crystal & symmetry & case & theory & remark & average volume per atom [Å³ per atom] & observed \\
\hline
Pt$_2$Co$_2$Hf$_3$Si$_5$ & Pmm2, No. 25 & - & SevenNet-0 (machine-learned potential) & - & 16.6 & - \\
C12H24N2Se2 & P-1 & - & HSE06+D3 & - & 9.3 & - \\
Pb$_2$SnTeO$_4$Br$_2$ & Amm2, No. 38 & biaxial ε$_∥$ = -2.4%, (100) plane & PBEsol & - & 18.9 & - \\
CoIrVGe & P4mm, No. 99 & - & MACE-MPA-0 (machine-learned potential) & - & 13.1 & - \\
CsSn2Br5 & I4/mcm & -1.5% uniaxial strain along [110] & CHGNet 0.3.0 (machine-learned potential) & - & 38.3 & unstrained CsSn2Br5 (I4/mcm): volume 34.36 Å³/atom (diffraction) \\
Zn2PN3 & Cmc21 & -1% biaxial strain in the (001) plane & PET-OMAD-S (machine-learned potential) & - & 10.3 & - \\
Rb$_2$TeCl$_4$Br$_2$ & I4/mmm, No. 139 & -0.8% [110] uniaxial strain & HSE06 & - & 33.4 & - \\
Sc$_2$PSb & P6$_3$/mmc, No. 194 & - & SCAN & - & 21.9 & - \\
γ-Si3N4 & Fd-3m & - & PET-OMAD-S (machine-learned potential) & - & 8.3 & Si3N4 (P63/m): volume 10.39 Å³/atom (200 K, diffraction) \\
V$_2$Si & I4/mcm, No. 140 & - & SG4 & - & 13.0 & - \\
GaAl3B2N6 & P3m1 & at 10 GPa & PBEsol & - & 8.8 & - \\
FeY$_2$O$_4$ & I4/mmm, No. 139 & - & MACE-MPA-0 (machine-learned potential) & - & 12.7 & - \\
hcp hafnium & P6$_3$/mmc, No. 194 & - & revTPSS & - & 21.7 & volume 22.38 Å³/atom (diffraction) \\
Sc4SbTeSeS & P2/m & - & r²SCAN & - & 22.1 & - \\
Li2RaGeSe4 & I-42m & - & HSE06 & - & 26.7 & - \\
Pt$_6$TaHf$_2$Sc$_3$ & Cmmm, No. 65 & - & PBEsol & - & 17.4 & - \\
C7H6N4O & P-1 & - & HSE06+D3 & - & 10.6 & - \\
Cd$_3$SnSTe$_3$ & P3m1, No. 156 & - & PBEsol & - & 32.9 & - \\
SnNi$_4$Sb & P4mm, No. 99 & - & PBEsol & - & 14.0 & - \\
Mn$_4$TaHf$_3$ & P4/mmm, No. 123 & - & MACE-MPA-0 (machine-learned potential) & - & 15.4 & - \\
Al$_4$CuYGe$_2$ & R$\bar{3}$m, No. 166 & - & r2SCAN+SOC & - & 18.7 & - \\
hexagonal NdRh6Ge4 & P-6m2 & - & AM05 & - & 15.3 & - \\
C4H16B5NO11 & P1 & -0.75% biaxial strain in the (001) plane & r2SCAN+rVV10 & doubtful: the cell isn't fully relaxed & 9.0 & unstrained C4H16B5NO11 (P1): volume 9.50 Å³/atom (120 K, diffraction) \\
PdRhAs & P$\bar{6}$2m, No. 189 & - & r²SCAN & - & 14.9 & - \\